Simulation summary

At the PBEsol level, AlGaB2N4 (space group Amm2) (-1% uniaxial strain along [001]) (remark: doubtful) shows a mean electron effective mass of 0.67 m_e.

According to PBEsol, Fe₃Co₄Pt (space group Cmmm) has a longest distance from Pt to its first shell of neighbours of 2.687 Å.

At the MACE-MPA-0 (machine-learned potential) level, CrB₂ (space group P6₃/mmc) shows a bulk modulus of 322 GPa. In experiments on CrB2 (P6/mmm), the bulk modulus is 228 GPa.

At the PBEsol level, CaS₃ (space group Pmm2) (1 GPa) shows a change in volume of -2.042 %.

According to PET-MAD-S 1.6 (machine-learned potential), In₃GaP₂As₂ (space group Pmm2) has a formation energy of -0.38 eV/atom.

According to PBEsol, La₄MnFe₃Si₄ (space group P4̄m2) has a lattice constant a of 4.061 Å, a lattice constant c of 14.03 Å, a density of 6.393 g/cm³, a mean distance to the nearest neighbour of 2.546 Å, a shortest distance from Fe to its first shell of neighbours of 2.310 Å and a longest distance from Fe to its first shell of neighbours of 2.332 Å.

At the PBE level, Ti2TaMoSi4 (space group Pmm2) shows a volume of 15.2 Å³/atom.

At the PBE level, ZrTi₃O₈ (space group Cm) ((100)-plane biaxial strain: +2.4%) shows a volume of 13.2 Å³/atom.

At the revTPSS level, Hf₂ZrGeO₈ (space group P2) shows a calculated smallest direct gap of 4.027 eV.

According to PET-OMat-S (machine-learned potential), CdZnSSe (space group P3m1) ((0001)-plane biaxial strain: -0.5%) has an energy relative to the unstrained cell of 0.383 meV/atom and a mean in-plane stress, positive in tension of -0.502 GPa.

At the optB86b-vdW level, 1T-HfSe₂ shows a calculated smallest direct gap of 1.402 eV. Experimentally, it has a smallest direct gap of 2.02 eV (1T, reflectivity).

According to rev-vdW-DF2, Si₃C₂Sn (space group P3m1) has a volume of 15.2 Å³/atom.